Calculated properties

Compound; Symmetry; Case; experimental value; Theory; Remark; Result
Al3Sc4N7; R3m, #160; -; -; HSE; -; mean electron effective mass 0.40 m_e
MoW5Co2; P-4m2; -; -; r²SCAN; -; "density of states within about 0.4 eV of the Fermi level 0.763 states/eV per atom; spin polarisation near the Fermi level -20.60 %; highest zone-centre vibration of the computed cell 286.3 cm⁻¹; largest spin moment on one atom 1.681 μB; energy of mixing from Mo3Co and W3Co in the Pm-3n structure -1.637 meV/atom"
Pt4Ir; I4/m, #87; -; -; GGA-PBEsol; -; volume 14.8 Å³/atom
Bi2CdSr2; Cmc21, #36; -; -; WC; -; formation energy -0.80 eV/atom
Ti2VPt; P4/mmm; -; -; GGA-PBEsol; without LO-TO splitting; highest zone-center phonon frequency 306 cm-1
Cu3TaTi2; Pmmm, #47; -; -; GGA-PBEsol; -; bulk modulus 156 GPa
wurtzite BP; P63mc; -; -; PET-OMAD-S (machine-learned potential); -; lowest optical phonon at the zone centre (negative if imaginary) 191.0 cm⁻¹
Cu3Au-type PbPt3; -; -; -; BEEF-vdW; -; "density of states within about 0.2 eV of the Fermi level 0.313 states/eV per atom; mean Fermi velocity 2.714 10⁵ m/s"
alpha-WP2; -; +3% uniaxial strain along [100], other dimensions held; unstrained WP2 (Cmc21): band gap = 0 eV (a metal, no gap); vdW-DF-cx; -; theoretical band gap 0.00 eV
RuWVTa; P4mm, #99; -4.5% uniaxial strain along [110]; -; rev-vdW-DF2; -; volume 14.9 Å³/atom
HfMoSi2C4; P3m1; -; -; SevenNet-0 (machine-learned potential); -; volume 12.4 Å³/atom
PbCsSb; R3m, #160; -; -; LDA; -; lowest optical phonon at the zone centre (negative if imaginary) 55.23 cm⁻¹
Ru3Mo; Pm-3m, #221; -; -; HSE; -; volume 13.7 Å³/atom
Mo2AlCsO8; P-3m1, #164; -; volume = 17.87 Å³/atom (diffraction); r²SCAN; -; volume 18.1 Å³/atom
CdScCsBr6; P312, #149; -; -; HSE; without LO-TO splitting; highest zone-center phonon frequency 254 cm-1
GaAl3Ag6Sr2; P-6m2, #187; -; -; SCAN+rVV10; -; formation energy -0.30 eV/atom
LiInS2; P3m1; -; LiInS2 (Pna21): density = 3.44 g/cm³ (single crystal, annealed, rose-coloured); GGA-PBEsol; -; "lattice constant a 3.775 Å; lattice constant c 6.524 Å; density 3.833 g/cm³; mean distance to the nearest neighbour 2.456 Å"
Cd3SSeTe; P3m1, #156; -; -; GGA-PBEsol; -; formation energy -0.41 eV/atom
BiPbAu; P3m1, #156; on the lattice of AuSnBi; -; GGA-PBEsol; -; lowest optical phonon at the zone centre (negative if imaginary) 80.59 cm⁻¹
NbTaGe2Si2; C2/m, #12; -; -; GGA-PBEsol; -; "lowest optical phonon at the zone centre (negative if imaginary) 139.3 cm⁻¹; electron-phonon coupling constant λ 0.271; electrons' mean free path at 300 K 12.90 nm"
BaGe2; P-3m1, #164; on the lattice of BaSi2; -; MGGAC; -; density of states within about 0.2 eV of the Fermi level 0.093 states/eV per atom
BaSiF; R-3m, #166; -; -; r²SCAN; doubtful: the gap is so narrow that the bands may be crossed or inverted; theoretical band gap 0.13 eV
VCu2LiSe4; P-42m, #111; -; -; r²SCAN+SOC; -; theoretical band gap 0.89 eV
ZrTiHf2O8; C222; -; -; HSE06+BSE; -; "binding energy of the lowest direct exciton 0.809 eV; energy of the lowest bright exciton 4.030 eV; refractive index at 589 nm with excitons 2.134"